Computed values

A15 trimolybdenum silicide(111) surface / r²SCAN / WF 4.1 eV
K₃Cu₃P₂ (space group R3̄m, #166) / r²SCAN / volume per atom 23 Å³ per atom; vs measured: volume = 23.53 Å³/atom (diffraction)
PaV₃O₆ (space group R3, #146) / r²SCAN / largest local moment 1.90 μB / net magnetization 0.20 T / ferromagnetic stabilization energy relative to the lowest competing magnetic order -75 meV per magnetic atom
ZrMn₂ (space group P6₃/mmc, #194) / r²SCAN / B0 85 GPa; vs measured: bulk modulus = 150 GPa (powder, high-pressure X-ray diffraction)
MgCoGe₂O₆ (space group C2/c, #15) / PBEsol+DMFT at 600 K / relative DMFT spectral weight of the magnetic ions at the poorer gap edge (taken as 0 for no gap or a gap set by a wide band) 6 %
Ti₂SiC MAX phase / r²SCAN / volume per atom 13 Å³ per atom
Ca2Ir2O7 (space group Fd-3m), compare: mixture / RPBE / V0 (RPBE) 12.69 Å³ per atom / ΔEf (RPBE) -1.462 eV per atom / highest RPBE on-site magnetic moment 0.16 μB
Ti₂GaC MAX phase / r²SCAN / volume per atom 14 Å³ per atom
P4S10 (space group P-1) / HSE06 / theoretical energy gap 3.4 eV
Tb₃CuSnS₇ (space group P6₃, #173) / r²SCAN / volume per atom 21 Å³ per atom
Zr₂Nb (space group P4/nmm, #129) / r²SCAN / volume per atom 22 Å³ per atom
Sr₂GeN₂(001) surface (space group Cmce, #64) / r2SCAN+rVV10 / surface energy per unit area 0.8 J m⁻²
Nb₅Cu₄Si₄(100) surface (space group I4/m, #87) / r²SCAN / surface energy per unit area 2.3 J m⁻²
Cu4Te3S (space group Pmn21), (010) surface / r2SCAN+rVV10 / WF 5.5 eV
FeAl₆ (space group Cmcm, #63) / OFR2 / total magnetic moment per atom 0.0 μB/atom
La₂Mn₂O₃S₂ (space group I4/mmm, #139) / HSE06 / theoretical energy gap 2.5 eV
Cs₂VF₆ (space group Cmcm, #63) / a test of r2SCAN+U's magnetic order (no splitting calculated) (remark: not an altermagnet) / average altermagnetic spin splitting (HSE06) 0.000 eV
hexagonal MnPtGa (space group P6₃/mmc, #194) / r²SCAN / B0 150 GPa
GeI₂Cl₂(312̄) surface (space group C2/c, #15) / r2SCAN+rVV10 / surface energy per unit area 0.1 J m⁻²
LiCo₄B₄ (space group P4₂/n, #86) / r²SCAN / volume per atom 9 Å³ per atom
ScCuSi (space group P-62m), (11-21) surface / r²SCAN / surface energy per unit area 1.6 J m⁻²
diyttrium trichloride (space group C2/m, #12) / GW (G₀W₀@HSE06) / theoretical energy gap 1.7 eV; vs measured: optical gap = 1.14 eV (at room temperature, from optical reflectance, on a pressed powder)
ScSb₅O₉ (space group Cm, #8) / r2SCAN+rVV10 / theoretical energy gap 2.6 eV
NaBa₂Al₂H₁₁ (space group I4/mmm, #139) / HSE06 / theoretical energy gap 3.5 eV